zinc-blende InP in F-43m, +2.4% shear strain between [110] and [001]
functional: GW (G0W0 from PBE)
calculated band gap: 1.12 eV
observed: unstrained InP (F-43m): band gap 1.34 eV (298 K)

MoFeGa2Ge2 in P-4m2, +1.6% uniaxial deformation along [100], cell otherwise fixed
functional: PET-OMat-S (machine-learned potential)
energy relative to the unstrained cell: 1.661 meV/atom
uniaxial stress, positive in tension: 2.014 GPa

InBNAs in Pmm2
functional: GGA-PBEsol
formation energy: -0.09 eV/atom

rocksalt TaC
functional: PET-OMAD-S (machine-learned potential)
shear modulus (Hill average): 156.3 GPa
Young's modulus (Hill average): 400.9 GPa
elastic constant C11: 663.2 GPa
elastic constant C12: 129.3 GPa
elastic constant C44: 107.5 GPa
Poisson's ratio (Hill average): 0.282
observed: shear modulus 221 GPa, Young's modulus 538 GPa (preferred value), C11 595 GPa (B1, single crystal, ultrasonics), C12 150 GPa (B1, single crystal, neutron data), C44 190 GPa (B1, single crystal, neutron data), Poisson's ratio 0.24 (face centered cubic)

V2O2Te in I41md, at 10 gigapascals
functional: GGA-PBEsol
magnetic moment: 0.00 μB/atom

Bi5Sb3 in R3m, -1.6% uniaxial strain along [11-20]
functional: r²SCAN
mean transverse strain: 0.641 %

SrFe3Ge4O12 in C2
functional: PBE+U
volume: 12.9 Å³/atom

Cd3STe2 in Cm, (001)-plane biaxial strain: -1.2%
functional: r²SCAN
longest distance from S to its first shell of neighbours: 2.615 Å
strain normal to the (001) plane: 1.139 %

Ir2B3C in Pmn21
functional: GGA-PBE
density: 11.60 g/cm³
mean distance to the nearest neighbour: 1.839 Å
lattice constant a: 2.800 Å
lattice constant b: 9.195 Å
lattice constant c: 4.769 Å
mean distance from the Ir site to its first shell of neighbours: 2.346 Å

TiSiC2 in P3m1
functional: GGA-PBEsol
electron effective mass: 0.26 m_e

ordered Al0.5In1.5O3 in R3, (10-10)-plane biaxial strain: -1%
functional: PET-OMAD-S (machine-learned potential)
energy relative to the unstrained cell: 1.987 meV/atom
mean in-plane stress, positive in tension: -2.770 GPa

La2TaSbO8 in Cm, (010)-plane biaxial strain: +1%
functional: GGA-PBEsol
energy relative to the unstrained cell: 1.855 meV/atom
mean in-plane stress, positive in tension: 2.152 GPa

BiSb5Se9, two-dimensional crystal, uniaxial strain of +0.8% in the sheet plane, transverse to the shortest primitive vector
functional: GGA-PBEsol
calculated band gap: 0.46 eV

CuAlCr4S8 in F-43m
functional: HSE
largest spin moment on one atom: 3.029 μB
observed: ordered moment 2.2 μB (for Cr, 2 K, powder neutron diffraction)

ZnSiN2 in P21/c, (001)-plane biaxial strain: -1.5%
functional: LDA
remark: doubtful
hole mass (harmonic mean over directions): 1.658 m_e

In2CO in P3m1
functional: GGA-PBE
density of states at the Fermi level: 0.193 states/eV per atom
mean Fermi velocity: 4.329 10⁵ m/s

rutile TiO2 in P42/mnm, [001] axis strained uniaxially by -0.8%
functional: GGA-PBE
energy relative to the unstrained cell: 0.767 meV/atom
uniaxial stress, positive in tension: -3.055 GPa

C40 CrSi2 in P6222
functional: MACE-MPA-0 (machine-learned potential)
shear modulus (Hill average): 138.7 GPa
Young's modulus (Hill average): 339.7 GPa
elastic constant C11: 365.0 GPa
elastic constant C12: 84.39 GPa
elastic constant C13: 136.0 GPa
elastic constant C33: 424.8 GPa
observed: shear modulus 147 GPa, Young's modulus 354.6 GPa, C11 372.2 GPa (single crystal), C12 45.3 GPa (single crystal), C13 82.6 GPa (single crystal), C33 385.2 GPa (single crystal)

Hf2SiN4 in Pm
functional: GGA-PBEsol
volume: 14.2 Å³/atom

inverse perovskite Ba3PbO, (001)-plane biaxial strain: -2.4%
functional: B3LYP
calculated smallest direct gap: 0.562 eV

Mg4HfN4 in P-43m
functional: GGA-PBEsol
mean electronic relative permittivity: 5.665
long-wavelength refractive index (mean over directions): 2.380
birefringence (extraordinary less ordinary index): 0.000

ordered Hf0.5Ti0.5O2 in P21/c
functional: GGA-PBE
calculated smallest direct gap: 2.196 eV

ZrS2 in P42/nmc
functional: SCAN
calculated band gap: 1.14 eV
observed: ZrS2 (1T, P-3m1): band gap 1.68 eV

Fe2PtPd in P4/mmm, -2% biaxial strain in the (100) plane
functional: optB86b-vdW
magnetic moment: 1.61 μB/atom